{"compound": "tetragonal Cu4Ti3Zr", "space_group": "P4mm, No. 99", "method": "r2SCAN+rVV10", "remark": "doubtful: it includes the strain energy of another functional's geometry", "formation enthalpy [eV per atom]": -0.12}
{"compound": "RbK5P2", "space_group": "P3m1", "method": "r2SCAN meta-GGA", "calculated direct gap E_g,dir [eV]": 0.661}
{"compound": "monoclinic Sn2Si3Ge3", "space_group": "Pm, No. 6", "system": "uniaxially strained by -1% along [001]", "method": "SevenNet-0 (machine-learned potential)", "V/N [Å³ per atom]": 24.9}
{"compound": "ScTiIr2", "space_group": "Cmmm", "method": "HSE06 hybrid DFT", "DOS within ~0.2 eV of E_F [states/eV per atom]": 0.378, "⟨v_F⟩ [10⁵ m/s]": 5.793}
{"compound": "rhombohedral TaSe2", "space_group": "R-3m, No. 166", "system": "ε_biax = +3% in the (0001) plane", "method": "optB88-vdW", "lowest ω_opt(Γ) (< 0 if imaginary) [cm^-1]": 128.9}
{"compound": "tetragonal ZrTe", "space_group": "P4/nmm, No. 129", "system": "ε_biax = -1.2% in the (001) plane", "method": "DFT-LDA", "V/N [Å³ per atom]": 23.1, "measured": "unstrained ZrTe (P-6m2): volume 23.63 Å³/atom (diffraction)"}
{"compound": "tetragonal BiCu2LiS4", "space_group": "I-42m, No. 121", "method": "r2SCAN meta-GGA", "theoretical density [g/cm^3]": 4.680, "mean distance to the closest neighbouring atom [Å]": 2.337, "lattice constant a [Å]": 5.504, "lattice constant c [Å]": 11.04, "mean Cu–neighbor distance (4 nearest neighbors) [Å]": 2.282, "mean Li–neighbor distance (4 nearest neighbors) [Å]": 2.420}
{"compound": "monoclinic Y2CaF8", "space_group": "C2/m, No. 12", "method": "HSE06 hybrid DFT", "calculated band gap [eV]": 9.24}
{"compound": "trigonal ZnMgO2", "space_group": "P-3m1, No. 164", "system": "uniaxially strained by -0.5% along [0001]", "method": "rigid-ion Morse (force field)", "E(ε) − E(0) [meV per atom]": 0.205, "uniaxial stress (tension positive) [GPa]": -1.409}
{"compound": "tetragonal AlGaCu2Se4", "space_group": "I-4, No. 82", "system": "[110], [001] shear strain component = +3.6%", "method": "HSE06 hybrid DFT", "calculated direct gap E_g,dir [eV]": 1.738, "E(ε) − E(0) [meV per atom]": 3.738, "shearing stress (τ) [GPa]": 1.507}
{"compound": "PSeCl", "space_group": "P3m1", "method": "rVV10", "remark": "without LO-TO splitting", "ω_max(Γ) [cm^-1]": 363}
{"compound": "rhombohedral Zn6CdS7", "space_group": "R3m, No. 160", "method": "GGA-PBEsol", "elastic tensor component C13 [GPa]": 46.67, "elastic tensor component C33 [GPa]": 139.3, "elastic tensor component C44 [GPa]": 26.35, "polycrystalline Poisson's ratio ν (Hill average)": 0.319, "polycrystalline longitudinal elastic wave velocity v_l [km/s]": 5.183, "polycrystalline transverse sound velocity [km/s]": 2.670}